hexagonal lanthana was studied in r²SCAN, where its cell length a equals 3.935 Å and its unit-cell edge length c equals 6.126 Å. Experiment gives La2O3 (P-3m1) a = 3.93, c = 6.12 Å (powder X-ray diffraction).
CuNiZn2Si [P2/m] was studied in r²SCAN (remark: doubtful), where its density of states within about 0.4 eV of the Fermi energy equals 0.244 states/eV per atom.
Within DFT-LDA, Sc3Si5 [P1] is found to have a density of states within about 0.4 eV of the Fermi energy of 0.324 states/eV per atom.
Within GGA-PBEsol, a (110)-oriented surface of RhNiCuZn [F-43m] (d_slab = 8.2 Å) is found to have a computed band gap of 0.00 eV.
Mg substituting for Ag in AuAg2In [I4/mmm] (1 in 18) was studied in GGA-PBEsol, where its density of states within about 0.4 eV of the Fermi energy equals 0.286 states/eV per atom.
Within r2SCAN+SOC, Mg substituting for Ca in CaNbPd6 [P4/mmm] (1 in 4) is found to have a ΔE_sub of 0.15 eV.
Sc substituting for Ti in HfTiZn2 [P4/mmm] (1 in 8) was studied in HSE, where its computed E_LUMO − E_HOMO equals 0.000 eV.
Zr2VAl3 [R-3m] was studied in PBEsol+DMFT, where its largest long-lived d-shell local moment in the paramagnetic state equals 0.878 μ_B and its maximum instantaneous local moment of a d shell equals 2.115 μ_B.
The (10-10) surface of YPtNi [P-62m] (5.9 Å film) was studied in r²SCAN, where its E_surf equals 1.73 J m⁻².
A neutral Al vacancy (site 1 of 3) in Ru6Al5P [Immm] (24-atom cell, from the pure elements) was studied in optPBE-vdW (remark: doubtful: it includes the strain energy of another functional's geometry), where its formation energy equals 3.07 eV.
Within r²SCAN, the (100) surface of Ni7In3 [C2/m] (19.5 Å film) is found to have a density of states within about 0.2 eV of the Fermi energy of 0.941 states/eV per atom.
Within vdW-DF2, a (11-20)-cut slab of KCuCl2 (roughly 10 angstroms thick, using the ordered phase's crystallographic axes, outermost potassium atoms replaced by rubidium) is found to have an EA of 2.69 eV.
A neutral O vacancy in MnC6N6H8O2 [C2/m] (46-atom cell) was studied in r2SCAN+rVV10, where its total spin moment per cell equals 10 μ_B and its largest single-site spin moment (m_max) equals 4.368 μ_B.
Within HSE, YTlGeBr6 [P312] is found to have a formation energy from the elements of -1.41 eV per atom.
Within BEEF-vdW, a (110)-cut slab of VMnAl2 (thickness ≈ 12 Å) (remark: doubtful) is found to have a work function of 4.76 eV.
Within vdW-DF-cx, a Sr-for-La substitution (SrLa) (14-fold site) in LaRhSn2 [C2/m] (1 out of 8) is found to have a density of states within about 0.4 eV of the Fermi energy of 0.517 states/eV per atom.
Within MACE-MPA-0 (machine-learned potential), TiPd4Al3 [R-3m] is found to have an elastic constant C44 of 27.45 GPa, a Poisson's ratio from the Hill-averaged bulk and shear moduli of 0.426, a speed of sound (longitudinal, polycrystalline) of 4.627 km/s, a S-wave velocity of the polycrystalline material of 1.662 km/s and a ΘD (elastic) of 228.5 K.
Within r2SCAN+rVV10+SOC, a (101)-oriented surface of MgHf4Zr5 [P4/mmm] (d_slab = 9.3 Å) is found to have a work function of 3.48 eV.
Within GGA-PBEsol, a neutral Cs vacancy defect (VCs) (16-fold site) in Cs4Cu2SbBi [Amm2] (32 atoms/cell) (remark: doubtful) is found to have a total spin moment per cell of 0.222 μ_B and a largest single-site spin moment (m_max) of 0.030 μ_B.
Within PET-OMat-S (machine-learned potential), a (101)-oriented surface of Co2Al3 [I4/mmm] (d_slab = 8.6 Å) is found to have an E_surf of 2.25 J m⁻².
Within r2SCAN+SOC, a neutral Zr vacancy defect (VZr) in ZrIrIn5 [P4/mmm] (supercell size: 28 atoms, reference: pure elements) is found to have a formation energy of 0.37 eV.
A freestanding sheet of ordered GaSe0.25S0.75 [C2/m] (2-layer) was studied in vdW-DF3-opt1, where its EA equals 4.19 eV.
The (110) surface of Cr4Al [I4/m] (18.1 Å film) was studied in HSE, where its work function equals 3.96 eV.
Within HSE, a (100)-oriented surface of Cu3InSe4 [I-42m] (d_slab = 14.0 Å) is found to have a density of states within about 0.2 eV of the Fermi energy of 0.458 states/eV per atom.